Computed values

Cu2HgSnS3Te (Cm), +1.8% shear strain between [001] and [010]; optB88-vdW (remark: doubtful: the average over energy may be far from the value at the Fermi level itself, and can even change the other way); DOS within ~0.2 eV of EF 0.043 states/eV per atom
MnCo2Ge (Fm-3m); PBEsol+SOC; total magnetic moment per atom 1.25 Bohr magnetons per atom [measured: saturation moment per atom = 1.245 μB (5 K, SQUID magnetometry)]
Pt2Pd3Si4 (P3m1), at 5 GPa; GGA-PBEsol; DOS within ~0.2 eV of EF 0.366 states/eV per atom
Ba4Mg4AsP3O2 (Amm2); GGA-PBEsol (remark: doubtful: the gap is so narrow that the bands may be inverted); electron effective mass 0.14 m_e
TiPdNiAl (P-6m2), +2% biaxial strain in the (10-10) plane; HSE (remark: doubtful: the differences between the cells may be largely numerical noise or rounding); DOS within ~0.2 eV of EF 0.484 states/eV per atom
CsCl-type CoSi (Pm-3m), +1% uniaxial strain along [111]; WC; DOS within ~0.2 eV of EF 0.899 states/eV per atom; Fermi-surface average of vF 2.480 10⁵ m/s; near-EF spin polarization -54.31 %; maximum site-projected spin moment 0.489 μ_B
InGaPAs (Cm); HSE06@PBE; theoretical bandgap energy 0.80 eV
Ba2ZrBiO6 (P21/c); GGA-PBEsol; cell volume per atom 15.5 Å³ per atom